We ran DFT (PBEsol) on hexagonal CuBr (space group P6$_{3}$/mmc) and found that its ρ is 5.691 g/cm³, its ⟨d$_{NN}$⟩ is 2.355 Å, its length of lattice vector a is 4.079 Å, its lattice parameter c is 5.809 Å and its smallest separation between any copper atom and another atom is 2.355 Å. Experiment gives CuBr (γ, F-43m) a density of 5.26 g/cm³ (X-ray density).
We ran DFT (PBEsol) on hexagonal NbBaO$_{3}$ (space group P6$_{3}$/mmc) and found that its ρ is 6.454 g/cm³, its ⟨d$_{NN}$⟩ is 2.223 Å, its length of lattice vector a is 5.928 Å, its lattice parameter c is 9.409 Å and its average distance from the Nb site to its 6 nearest neighbors is 2.050 Å.
When orthorhombic Al$_{7}$Cu$_{4}$CoIr$_{4}$ (space group Cmm2) (biaxially strained by -2.25% in the (100) plane, cell otherwise fixed) is calculated with MACE-MPA-0 (machine-learned potential), the ΔE vs. the undeformed cell is 19.26 meV/atom and the average in-plane normal stress (+ tensile, − compressive) is -10.82 GPa.
When orthorhombic AlInAsSb (space group Pmm2) (at a pressure of 2 GPa) is calculated with PET-OMAD-S (machine-learned potential), the V/N is 22 A^3/atom.
When rhombohedral ordered AlAs$_{0.5}$Sb$_{0.5}$ (space group R3m) (-1% (11-20) biaxial strain) is calculated with PET-OMAD-S (machine-learned potential), the V/N is 26 A^3/atom.
We ran GFN1-xTB (tight binding) on monoclinic MoSeS (space group C2/m) (remark: doubtful: it relaxed to a cell whose proportions differ from the given one's by over 8%) and found that its harmonic mean of the directional hole effective masses is 1.340 mₑ.
When Ti2MoFe (space group P2/m) is calculated with EAM (force field) (remark: doubtful: it relaxed to a cell whose proportions differ from the given one's by over 8%), the polycrystalline shear modulus in the Voigt-Reuss-Hill approximation is 54.71 GPa, the Young's modulus (Voigt–Reuss–Hill average) is 145.6 GPa, the ν (Hill average) is 0.331, the polycrystalline P-wave velocity is 5.690 km/s, the S-wave velocity of the polycrystalline material is 2.863 km/s and the θ$_{D}$^el is 384.2 K.
We ran GW (G₀W₀@PBE) on tetragonal B$_{2}$PAs (space group P-4m2) and found that its calculated minimum direct band gap is 1.927 eV.
We ran RPBE on monoclinic AlGaInN$_{3}$ (space group Cm) and found that its harmonic mean of the directional hole effective masses is 0.485 mₑ.
When Y3Al5N8 (space group Cm) is calculated with DFT (PBEsol), the ρ is 4.127 g/cm³, the ⟨d$_{NN}$⟩ is 1.955 Å, the length of lattice vector a is 21.51 Å, the b-axis lattice constant is 3.340 Å, the lattice parameter c is 5.965 Å and the cell angle beta (conventional cell) is 105.3 deg.
When rhombohedral PbSi$_{4}$C$_{3}$Ge$_{2}$ (space group R3m) (at a pressure of 8 GPa) is calculated with DFT (LDA), the D(E) averaged from about 0.2 eV below to about 0.2 eV above E$_{F}$ is 0.132 states/eV per atom.
When B3NP2 (space group Imm2) (+3% biaxial strain in the (100) plane) is calculated with DFT (PBEsol), the calculated bandgap energy is 0.4 eV.
When tiemannite (HgSe) is calculated with PBE0, the calculated minimum direct band gap is 0.530 eV. In experiments on HgSe (F-43m), the band gap is 0.0 eV (zero-gap material).
When zinc-blende CdS (space group F-43m) (+1.5% uniaxial strain along [111], other dimensions held) is calculated with RPBE, the ΔE vs. the undeformed cell is 1.513 meV/atom and the tension-positive uniaxial stress is 1.193 GPa.
We ran DFT (PBE) on AuPdIn (space group P63/mmc) and found that its calculated bandgap energy is 0.0 eV.
When SnSi5C6 (space group P3m1) (at 15 GPa) is calculated with LAK, the calculated minimum direct band gap is 3.203 eV.
When orthorhombic YB$_{3}$O$_{6}$ (space group Ibam) is calculated with DFT (PBEsol), the harmonic mean of the directional hole effective masses is 2.319 mₑ.
We ran PBE+D3 on orthorhombic PbSr$_{3}$F$_{8}$ (space group Cmmm) and found that its calculated minimum direct band gap is 5.261 eV.
When rhombohedral PbSi$_{4}$C$_{5}$ (space group R3m) (under uniaxial strain of +0.5% in the [0001] direction) is calculated with DFT (PBE), the mean ε$_{trans}$ is -0.064 %.
We ran GFN1-xTB (tight binding) on hexagonal MoWS$_{2}$Se$_{2}$ (space group P-6m2) (under uniaxial strain of +1% in the [1-100] direction) (remark: doubtful: it relaxed to a cell whose proportions differ from the given one's by over 8%) and found that its harmonic mean of the directional hole effective masses is 1.086 mₑ, its ΔE vs. the undeformed cell is 0.872 meV/atom and its tension-positive uniaxial stress is 1.526 GPa.
When rhombohedral Bi (space group R-3m) (+1.5% shear strain between [1-100] and [0001]) is calculated with DFT (LDA), the ⟨d$_{NN}$⟩ is 3.050 Å, the shortest center-to-vertex distance in the Bi coordination polyhedron is 3.050 Å and the d$_{max}$ from Bi to its first coordination shell is 3.467 Å.
When orthorhombic Zr$_{2}$BiKO$_{6}$ (space group Pmm2) (under uniaxial strain of +3.6% in the [010] direction) is calculated with DFT (PBE), the calculated minimum direct band gap is 3.170 eV.
When rocksalt PbSe (space group Fm-3m) is calculated with DFT (PBEsol), the V/N is 28 A^3/atom. In experiments on it, the volume is 28.71 Å³/atom (diffraction).
We ran PET-OMAD-S (machine-learned potential) on orthorhombic Pt$_{2}$Ir$_{2}$Mo$_{3}$W (space group Pmm2) and found that its V/N is 15 A^3/atom.